AlB3P4 [Imm2] was studied in PBE+D3(BJ), where its D_calc equals 2.243 g/cc, its average nearest-neighbor distance ⟨dNN⟩ equals 1.914 Å, its length of lattice vector a equals 3.343 Å, its b lattice parameter equals 13.55 Å, its unit cell dimension c equals 5.992 Å and its mean distance between the P site and its first-shell neighbors equals 1.916 Å.
Within SevenNet-l3i5 (machine-learned potential), a sheet of WSeTe (+1.6% biaxial strain in its plane) is found to have an E_strained − E_unstrained of 6.269 meV per atom and an average in-plane stress σ2D (+ tensile, − compressive) of 1.794 N/m.
ReSeSnTe3 [P3m1, #156] was studied in rev-vdW-DF2, where its average volume per atom equals 27.1 Å³ per atom.
AlInN2 [Cm, #8] ((100) biaxial strain, ε∥ = +2.4%, ε⊥ = 0) was studied in GGA-PBEsol, where its theoretical Eg (direct) equals 0.956 eV. Measurements on Al0.5In0.5N (alloy, wurtzite, P63mc) find an optical gap of 2.56 eV (film, sputtered on sapphire, degenerate n-type 10^20-10^21 cm-3, Burstein-Moss shifted).
α-sodium aluminum dioxide (-0.5% [1-100] uniaxial strain) was studied in GGA-PBEsol, where its electron effective mass equals 0.39 m_0.
Within GGA-PBEsol, Ga2O6ScY [R3, #146] is found to have a D_calc of 5.458 g/cc, an average nearest-neighbor distance ⟨dNN⟩ of 2.011 Å, a length of lattice vector a of 5.268 Å, a unit cell dimension c of 14.02 Å and an average Ga-site bond length (6 nearest neighbors) of 2.035 Å.
AlGaN3Y [Imm2, #44] was studied in PET-OMat-S (machine-learned potential), where its formation energy per atom equals -0.86 eV per atom.
Within WC, CdTe2Zn [R3m, #160] ((0001) biaxial strain, ε∥ = -3.6%, ε⊥ = 0) is found to have a theoretical Eg (direct) of 0.620 eV.
Within GGA-PBEsol, CNNbTa [Cm, #8] (-1.2% [010] uniaxial strain) is found to have a length of lattice vector a of 15.70 Å, a b lattice parameter of 2.983 Å, a unit cell dimension c of 5.442 Å, a D_calc of 11.73 g/cc, an average nearest-neighbor distance ⟨dNN⟩ of 2.188 Å and a distance from carbon to the closest atom in its first coordination shell of 2.173 Å.
Within PBE+D3(BJ), Mo2SbTe3 [P3m1, #156] is found to have a D_calc of 8.708 g/cc, an average nearest-neighbor distance ⟨dNN⟩ of 2.815 Å, a length of lattice vector a of 3.357 Å, a unit cell dimension c of 27.22 Å and a mean distance between the Mo site and its first-shell neighbors of 2.750 Å.
Within GGA-PBE, Fe3La4Sb8 [P-4m2, #115] is found to have an average volume per atom of 26.7 Å³ per atom.
La5Sb3 [P63/mcm, #193] was studied in r²SCAN (remark: doubtful), where its average DOS within approximately ±0.4 eV of the Fermi level equals 0.976 states/eV per atom.
Nb2O10TaV [Amm2, #38] (ε_biax = +1% in the (100) plane) was studied in GGA-PBEsol, where its length of lattice vector a equals 7.005 Å, its b lattice parameter equals 7.098 Å, its unit cell dimension c equals 9.348 Å, its D_calc equals 4.128 g/cc, its average nearest-neighbor distance ⟨dNN⟩ equals 1.816 Å and its distance from oxygen to the closest atom in its first coordination shell equals 1.719 Å.
Within PBE+D3(BJ), Br2MoN2W [P-6m2, #187] (under 15 GPa pressure) is found to have an average volume per atom of 13.0 Å³ per atom.
Rb3GaP2 [C2/c] (on the lattice of K3GaP2) was studied in GGA-PBE, where its harmonic average of the effective mass of holes over crystal directions equals 1.540 m_0.
AsBrCu2 [P3m1, #156] (-1.5% [11-20] uniaxial strain) was studied in PBE+D3(BJ), where its average volume per atom equals 20.2 Å³ per atom.
rhombohedral barium metatitanate [R3m, #160] was studied in MACE-MPA-0 (machine-learned potential), where its average volume per atom equals 13.5 Å³ per atom. In experiments on it, the volume is 12.84 Å³/atom (diffraction).
Ti2TaMoSe8 [Pmm2] (+2.4% biaxial strain in the (010) plane) was studied in rev-vdW-DF2, where its average DOS within approximately ±0.4 eV of the Fermi level equals 0.567 states/eV per atom, its E_strained − E_unstrained equals 12.91 meV per atom and its half-trace of the in-plane stress tensor (compression negative) equals 3.940 GPa.
Within GGA-PBEsol, LiS2Sb [Pmmm, #47] (under 8 GPa pressure) is found to have an average DOS within approximately ±0.2 eV of the Fermi level of 0.326 states/eV per atom and a mean magnitude of the group velocity on the Fermi surface of 5.610 10⁵ m/s.
Within GGA-PBEsol, zinc blende ZnS [F-43m, #216] (remark: without LO-TO splitting) is found to have an ω_max(Γ) of 280 cm-1. In the lab, ZnS (F-43m) shows a highest zone-centre phonon of 278 cm⁻¹ (at 16 K, by Raman scattering).
Ca2CdS4Zn [P4/mmm, #123] was studied in SevenNet-l3i5 (machine-learned potential) (remark: without LO-TO splitting), where its ω_max(Γ) equals 290 cm-1.
Within DFT-LDA, WVSe4 [Cmmm] is found to have a DOS at EF of 0.948 states/eV per atom, a spin polarization around the Fermi energy of 15.76 % and a max. atomic spin moment ms of 0.297 μB.
Within PET-OMat-S (machine-learned potential), Hg2Pb2SSe3 [Pm, #6] (remark: without LO-TO splitting) is found to have an ω_max(Γ) of 199 cm-1.
Ge2Hf5Si6W3 [Pmm2, #25] (+2.4% strain along [010], no Poisson relaxation) was studied in GGA-PBEsol, where its theoretical energy band gap equals 0.00 eV.